GGA-PBEsol predicts that Ti₂ZrMo₂ (No. 166) has a lowest Γ-point phonon frequency excluding acoustic modes (imaginary reported as negative) of 134.6 1/cm, a phonon-limited in-plane resistivity ρ_ab at 300 K of 70.08 μΩ-cm, an e-ph resistivity at 300 K (I ∥ c) of 38.16 μΩ-cm, an electron-phonon coupling constant λ of 0.971 and a mean free path l_e of conduction electrons at 300 K of 1.861 nm. r²SCAN predicts that TaW4 (R-3m) (remark: without LO-TO splitting) has a highest Γ-point phonon frequency of 203 1/cm. TASK predicts that GeSb₂Se₄ (No. 166) (-2.25% uniaxial deformation along [0001]) has a calculated E_g (direct) of 0.518 eV. AM05 predicts that CsKRb₂Mg₄P₄ (No. 107) has an orientationally averaged effective hole mass (harmonic average) of 0.749 m0. r²SCAN gives CuAu-ordered CuAlSe2 (P-4m2) a ρ_calc of 4.785 g cm⁻³, a nearest-neighbor distance averaged over all atoms of 2.409 Å, a cell parameter a of 3.912 Å, a lattice parameter c of 5.635 Å and an average nearest-neighbor distance at the 4-coordinate Al site of 2.414 Å. When CuAlSe2 (chalcopyrite, I-42d) is measured, the density is 4.7 g/cm³. GAM gives GaVO₄ (No. 82) (pressure: 4 GPa) (remark: without LO-TO splitting) a highest Γ-point phonon frequency of 869 1/cm. BEEF-vdW gives AgHg₂BSe₂S₂ (No. 31) a V/N of 23.8 Å3/atom. BEEF-vdW predicts that Mo₂InC (No. 160) has a formation enthalpy of 0.00 eV atom⁻¹. HSE predicts that Fe3Ge (Fm-3m) (-1.2% uniaxial strain along [111]) has a V/N of 12.9 Å3/atom. In experiments on unstrained Fe3Ge (P63/mmc), the volume is 12.21 Å³/atom (diffraction). PET-OMAD-S (machine-learned potential) gives Ta₂TiSi₂C₅ (No. 156) (under biaxial strain of -3% in the (11-20) plane) a lowest Γ-point phonon frequency excluding acoustic modes (imaginary reported as negative) of 60.81 1/cm. r²SCAN predicts that ZnMoO4 (I41/a) (at 4 GPa) has a lowest Γ-point phonon frequency excluding acoustic modes (imaginary reported as negative) of -42.03 1/cm. HSE gives PtGe₂ (No. 225) (at the lattice parameters of PtSn₂) (remark: without LO-TO splitting) a highest Γ-point phonon frequency of 83 1/cm. DD-RSH-CAM predicts that scheelite CaWO₄ (-1.5% uniaxial deformation along [001]) has a calculated E_g (direct) of 7.477 eV. LDA predicts that rocksalt BaTe (under biaxial strain of -1.5% in the (001) plane) has a calculated band gap of 1.60 eV. PET-MAD-S 1.6 (machine-learned potential) predicts that MgAgF4 (I4/mcm) (remark: without LO-TO splitting) has a highest Γ-point phonon frequency of 492 1/cm. PBEsol+D3(BJ) gives CdHg₃SeTe₃ (No. 38) (remark: without LO-TO splitting) a highest Γ-point phonon frequency of 172 1/cm. mBEEF predicts that LiScSe₂ (No. 166) has a m_e* of 0.63 m0. rigid-ion Morse (force field) predicts that Mg₃ZnGe₂O₈ (No. 166) has a bulk modulus K of 173 GPa. HSE predicts that Sc₂InGaO₆ (No. 164) (-1% uniaxial deformation along [0001]) has a cell parameter a of 3.376 Å, a lattice parameter c of 12.29 Å, a ρ_calc of 5.069 g cm⁻³, a nearest-neighbor distance averaged over all atoms of 2.060 Å, a minimum first-shell coordination distance d_min of O of 1.949 Å and a maximum first-shell bond length around oxygen of 2.207 Å. LDA gives InGaB₂N₄ (No. 38) (+1.2% uniaxial deformation along [010]) an elastic strain energy of 1.251 meV per atom and a uniaxial normal stress (compression negative) of 4.184 GPa. LDA predicts that ZrTiOSe (No. 187) (remark: doubtful: it includes the strain energy of another functional's geometry) has a formation enthalpy of -1.93 eV atom⁻¹. GGA-PBEsol predicts that Ga₂BN₂P (No. 44) has a lowest Γ-point phonon frequency excluding acoustic modes (imaginary reported as negative) of 167.7 1/cm, a lattice thermal conductivity (κ_xx + κ_yy + κ_zz)/3 at 300 K of 77.49 W/m-K and a directionally averaged lattice thermal conductivity at 300 K without isotope scattering of 82.82 W/m-K. r²SCAN gives WNi₂ (No. 71) (under biaxial strain of +2% in the (001) plane) a lowest Γ-point phonon frequency excluding acoustic modes (imaginary reported as negative) of 127.0 1/cm. r²SCAN predicts that Ta₂CrMn (No. 123) (remark: without LO-TO splitting) has a highest Γ-point phonon frequency of 312 1/cm.